When BiF6NaRb2 (Fm-3m) is measured, the volume is 18.24 Å³/atom (diffraction). With r2SCAN+rVV10, we obtain for elpasolite BiF₆NaRb₂ a volume of 17.7 Å3/atom. With r2SCAN+rVV10, we obtain for As₅BiSi₄ (space group Cm, no. 8) a formation energy of -0.06 eV per atom. With r²SCAN, we obtain for As₂GaLi₃ (space group Pn3̄m, no. 224) a formation energy of -0.60 eV per atom. With r2SCAN+rVV10, we obtain for Ba₃BrO₅Tl₂ (space group P4/mmm, no. 123) a density of 6.84 g cm⁻³, a decomposition energy (negative if stable) of 81 meV atom⁻¹, a cohesive energy (E_coh) of 4.43 eV per atom and an electronic DOS g(EF) of 0.07 per eV per atom. With r2SCAN+rVV10, we obtain for NaAgTe (space group F-43m) a volume of 26.6 Å3/atom. In the lab, CrO10Si4Sr (P4/ncc) shows a volume of 13.50 Å³/atom (diffraction). Calculations on gillespite-type CrO₁₀Si₄Sr with r2SCAN+U yield a volume of 13.6 Å3/atom. As measured, ZnIn2S4 (R3m) has a volume of 22.65 Å³/atom (diffraction). With PBE, we obtain for zinc indium sulfide (space group Cmc2₁, no. 36) a volume of 23.6 Å3/atom. With r2SCANh, we obtain for LuO₆TaTh (space group Cm, no. 8) a computed smallest valence-to-conduction band separation at the same k-point of 4.50 eV, a density of 9.77 g cm⁻³ and a decomposition energy (negative if stable) of 198 meV atom⁻¹. Calculations on CsKTe (space group P4/nmm, no. 129) with PBE yield a formation energy of -1.04 eV per atom. Calculations on As₂Cu₃Na₃ (space group R3̄m, no. 166) with PBE yield a density of 4.24 g cm⁻³ and a decomposition energy (negative if stable) of -11 meV atom⁻¹. Calculations on Li₃MnP₃Sn (space group Pmmn, no. 59) with r²SCAN yield a density of 3.19 g cm⁻³ and a cohesive energy (E_coh) of 3.22 eV per atom. With PBE, we obtain for B₂Ir₂Pb (space group Fddd, no. 70) a volume of 15.4 Å3/atom. With r2SCAN+rVV10, we obtain for diamminenickel(II) iodide (space group C2/m, no. 12) a density of 3.77 g cm⁻³, a decomposition energy (negative if stable) of -24 meV atom⁻¹ and a cohesive energy (E_coh) of 3.31 eV per atom. With r2SCAN+rVV10, we obtain for BaBi₂CsGa (space group Ima2, no. 46) a formation energy of -0.66 eV per atom. With DD-r2SCANH, we obtain for BeCFLiO₃ (space group R3, no. 146) a computed energy gap of 11.55 eV. Experimentally, AgI (P6mm) has a volume of 34.45 Å³/atom (diffraction). Calculations on silver iodide (space group P6₃/mmc, no. 194) with r2SCAN+D4 yield a volume of 34.9 Å3/atom. With r²SCAN, we obtain for Cs2NaTaS4 (space group Fddd) a formation energy of -1.46 eV per atom. Calculations on B₆CrReTa (space group P3m1, no. 156) (no spin) with r²SCAN yield a volume of 8.9 Å3/atom. With r2SCAN+rVV10, we obtain for PbSc₂Se₄ (space group Cmcm, no. 63) a volume of 24.4 Å3/atom. With PBE, we obtain for Cu2FeNbS4 (space group P-42m) a volume of 21.2 Å3/atom. Calculations on cobalt phosphoselenide (space group Pca2₁, no. 29) with r2SCAN+rVV10 yield a magnetization M of 0.00 Bohr magnetons per atom. With r2SCAN+U, we obtain for CoO₆Sr₂Ti (space group Fm3̄m, no. 225) a maximum local moment m_max of 0.96 μB, a saturation magnetization of 0.00 T and a magnetic energy difference ΔE = E_other − EFM (lowest-energy other order) of -3 meV per magnetic atom. Calculations on LuAuGe (space group P63mc) with PBE yield a magnetization M of 0.00 Bohr magnetons per atom. Calculations on half-Heusler InLiSn (space group F4̄3m, no. 216) with r²SCAN yield a magnetization M of 0.00 Bohr magnetons per atom. With r²SCAN, we obtain for CeCs₂F₆K (space group Fm3̄m, no. 225) a K0 of 32 GPa. With r2SCAN linear response, mean field, we obtain for Br₂FeRbS (space group Pbcm, no. 57) (transition: Néel) a molecular-field Néel point from a linear-response calculation of 1360 K. With HSE06, we obtain for HgSc₂Se₄ (space group Fd3̄m, no. 227) a computed energy gap of 0.54 eV. Calculations on Co₂O₅Rb₃ (space group Cmc2₁, no. 36) with r2SCAN+U yield a density of 4.05 g cm⁻³ and a decomposition energy (negative if stable) of 20 meV atom⁻¹. Calculations on BLaN₂ (space group R3̄m, no. 166) with PBE yield a magnetization M of 0.00 Bohr magnetons per atom. Calculations on NdScSi (space group I4/mmm, no. 139) with PBE yield a density of 4.92 g cm⁻³, a decomposition energy (negative if stable) of 9 meV atom⁻¹ and an electronic DOS g(EF) of 0.90 per eV per atom. With r²SCAN, we obtain for CaO₅Ti₂ (space group C2/m, no. 12) a density of 3.98 g cm⁻³, a decomposition energy (negative if stable) of 154 meV atom⁻¹ and a cohesive energy (E_coh) of 6.46 eV per atom. Calculations on FeLi₂O₈W₂ (space group P1̄, no. 2) with r2SCAN+U yield a volume of 10.6 Å3/atom.